Simulation summary

SevenNet-l3i5 (machine-learned potential) run on TiY3O6 (P-62m, hexagonal) finished: cell volume per atom = 17.4 Å^3/atom
PET-OMAD-S+D3(BJ) (machine-learned potential) run on HfLi8O6 (R-3, rhombohedral), -1.2% equibiaxial strain in (11-20) finished: strain-induced change in total energy = 1.641 meV atom⁻¹, average in-plane stress (tensile positive) = -2.645 GPa
PET-OMAD-S (machine-learned potential) run on ordered In0.75Ga0.25Sb0.25P0.75 (R3m, rhombohedral) finished: cell volume per atom = 26.1 Å^3/atom
rev-vdW-DF2 run on AlCrO2Cl2 (Pmm2, orthorhombic), +1.5% axial strain in the [010] direction (remark: doubtful) finished: hole effective mass (harmonic mean over directions) = 1.096 m0
r²SCAN+rVV10 run on LiNiP2O7 (C2), +1.6% biaxial strain in the (100) plane finished: magnetic moment per atom = 0.09 μ_B/atom
PBEsol run on ordered CaMg1.75Zn0.25 (Amm2, orthorhombic), +2% equibiaxial strain in (001) finished: cell volume per atom = 27.1 Å^3/atom
PET-OMAD-S+D3(BJ) (machine-learned potential) run on InGa3O6 (R3), +1% biaxial strain in the (0001) plane finished: strain-induced change in total energy = 2.599 meV atom⁻¹, average in-plane stress (tensile positive) = 4.001 GPa
LDA run on Cu2ZnSnSTe3 (P1), -3.6% uniaxial strain along [001], other dimensions held (remark: doubtful) finished: electronic density of states near the Fermi level (within about 0.2 eV) = 0.041 states/eV per atom
MACE-MPA-0 (machine-learned potential) run on Al8Cu3Rh (C2, monoclinic), -2.4% equibiaxial strain in (001) finished: cell volume per atom = 14.7 Å^3/atom
LDA run on gray selenium (Se), at a pressure of 3 GPa (remark: doubtful: the gap is so narrow that the bands may be crossed or inverted) finished: theoretical lowest direct bandgap = 0.105 eV [experiment: Se (P3221) at ambient pressure: smallest direct gap = 1.95 eV (at an unstated temperature)]
PBEsol run on MgCdHgSe3 (P3m1), -1.6% biaxial strain in the (11-20) plane (remark: doubtful: the gap is so narrow that the bands may be inverted) finished: hole effective mass (harmonic mean over directions) = 0.091 m0
PBE run on Co8Ta3Ti (P-4m2, tetragonal) (remark: doubtful: the run may have ended in a false, metastable or unconverged electronic or spin state) finished: magnetic moment per atom = 0.00 μ_B/atom
MACE-MPA-0 (machine-learned potential) run on In3Cu5O4 (Pm) finished: lowest ω_opt(Γ) (< 0 if imaginary) = 17.07 1/cm
PET-OMat-S (machine-learned potential) run on 2H-InCuO2 (P63/mmc), at 3 GPa finished: cell volume per atom = 13.9 Å^3/atom [experiment: InCuO2 (R-3m) at ambient pressure: volume = 13.60 Å³/atom (diffraction)]
rigid-ion Morse (force field) run on ordered Sn0.5Ge0.25Si0.25O2 (Imm2, orthorhombic), -3.6% equibiaxial strain in (001) finished: cell volume per atom = 10.0 Å^3/atom
LDA run on HfSSe, 2D sheet, lattice parameters set to PtSSe values finished: theoretical band-gap energy = 0.45 eV
GW (G0W0 from PBE) run on Al2B3N5 (Cm) finished: theoretical band-gap energy = 3.90 eV
PBEsol run on InGa2P3 (P3m1, trigonal), biaxially strained by -2.25% in the (0001) plane, cell otherwise fixed finished: hole effective mass (harmonic mean over directions) = 0.226 m0
PBEsol run on aluminium antimonide (P63/mmc, hexagonal) finished: electronic density of states near the Fermi level (within about 0.2 eV) = 0.370 states/eV per atom, mean Fermi velocity ⟨vF⟩ = 8.192 10⁵ m/s, energy difference ΔE with respect to the wurtzite phase = 126.4 meV atom⁻¹
MACE-MPA-0+D3(BJ) (machine-learned potential) run on In5AlN4P2 (Cm), +3.6% uniaxial strain along [100] finished: strain-induced change in total energy = 6.329 meV atom⁻¹, uniaxial stress (tension positive) = 3.338 GPa
PET-MAD-S 1.6 (machine-learned potential) run on SnSi3C2Ge2 (P3m1) finished: lowest ω_opt(Γ) (< 0 if imaginary) = 61.91 1/cm
PBE run on Ca6PBiCl6 (P4/mmm, tetragonal) finished: theoretical band-gap energy = 1.70 eV
revPBE+D3(BJ) run on AlGa2LuS6 (R3, rhombohedral) finished: CBM effective mass = 0.40 m0
PBE run on ordered CsCl0.5I0.5 (R-3m, rhombohedral) finished: CBM effective mass = 0.36 m0